DFT results

Calculations on As substituting for P in BaIr8P4 (P-1) (1 in 8) with DFT (LDA) yield a density of states within about 0.4 eV of the Fermi level of 0.440 states/eV per atom.

With SevenNet-0 (machine-learned potential), we obtain for V4NiGa (Cmmm) (remark: without LO-TO splitting) a highest zone-center phonon frequency of 236 cm-1.

With optB88-vdW, we obtain for a (110) slab of tetragonal NbTa2Hf2C5 (I4/mmm) (9.0 Å thick layer) a work function of 3.7 eV.

With MACE-MPA-0 (machine-learned potential), we obtain for Fe substituting for V (5-fold site) in V4N3 (I4/mmm) (1 in 20) a substitution energy of 2.1 eV.

Calculations on Pb_Pt in fluorite-type Sn2Pt (substituted fraction x = 1/8) with DFT-PBEsol (remark: doubtful) yield a density of states within about 0.4 eV of the Fermi level of 0.507 states/eV per atom.

With SG4, we obtain for a (11-20) slab of trigonal Cu2Ag (P-3m1) (4.0 Å thick layer) a surface energy of 1.5 J/m2.

With DFT-r2SCAN, we obtain for V_Hf^× in trigonal Al3PtHf3Ge2 (P31m) (supercell size: 27 atoms) a density of states within about 0.4 eV of the Fermi level of 0.490 states/eV per atom.

With PET-MAD-S 1.6 (machine-learned potential), we obtain for a (110) slab of tetragonal MoTa (P4mm) (4.5 Å thick layer) a surface energy of 2.8 J/m2.

Calculations on the (10-10) surface of IrCo (P-3m1) (4.6 Å film) with DFT-HSE06 (remark: doubtful) yield a work function of 5.2 eV.

Calculations on a (100) slab of orthorhombic CoYGe2 (Cmcm) (4.1 Å thick layer) with DFT-HSE06 yield a theoretical band gap of 0.0 eV.

With MACE-MPA-0 (machine-learned potential), we obtain for Mo_Ni in L10 PtNi (P4/mmm) (substituted fraction x = 1/16) a substitution energy of -0.8 eV.

With DFT-r2SCAN, we obtain for a neutral In-on-Zn antisite in ZrCoZnIn (F-43m) (32-atom cell, from the pure elements) a formation energy of 1.0 eV.

With HISS, we obtain for Ni_Ge in A15 Cr3Ge (substituted fraction x = 1/8) a density of states within about 0.4 eV of the Fermi level of 0.539 states/eV per atom.

Calculations on monoclinic ordered ZnS0.25Te0.75 (Cm) with r2SCAN+D4 yield a mean electronic relative permittivity of 7.360 and a long-wavelength refractive index (mean over directions) of 2.713.

Calculations on orthorhombic La4As2TeS (Imma) with BLYP yield a density of states within about 0.4 eV of the Fermi level of 0.442 states/eV per atom.

With SevenNet-0 (machine-learned potential), we obtain for a neutral In-on-Pd antisite (site 4 of 5) in MgPd14In (P4/mmm) (32-atom cell, from the pure elements) a formation energy of -0.5 eV.

Calculations on hexagonal AlZn4Pt2Si (P-6m2) with r2SCAN+SOC (remark: doubtful: it includes the strain energy of another functional's geometry) yield a formation energy of -0.5 eV/atom.

With PBEsol+DMFT, we obtain for Al9NiPt5 (R3) a largest lasting moment of a d shell in the paramagnet of 0.000 μB, a largest instantaneous moment of a d shell of 0.946 μB and a mass enhancement of the quasiparticles of 1.018.

With DFT-r2SCAN, we obtain for orthorhombic Ni8Pd2Co4FeMn (Fmmm) a net magnetic moment of 1.2 μB/atom.

With DFT-PBEsol, we obtain for UBiTe (P4/nmm) a net magnetic moment of 0.9 μB/atom. In experiments on UBiTe (P4/nmm), the saturation moment per atom is 0.7333 μB (single crystal, along c, 2 K, VSM magnetisation against field).

Calculations on triclinic SnLi2I4 (P-1) with DFT-HSE06 yield a theoretical widest gap near the Fermi level of 2.509 eV and a theoretical gap between filled and empty levels of 2.509 eV.

Calculations on a neutral Mg vacancy in MgSe2 (Pnnm) (24-atom cell, Se-rich) with DFT-PBEsol yield a formation energy of 1.6 eV.

With DFT-r2SCAN, we obtain for tetragonal Zn2CdSTe2 (I-4m2) a hole mass (harmonic mean over directions) of 0.254 m_e.

Calculations on Pt_Al (site 3 of 3) in hexagonal Al5W (P6322) (substituted fraction x = 1/30) with DFT-r2SCAN yield a density of states within about 0.4 eV of the Fermi level of 0.222 states/eV per atom.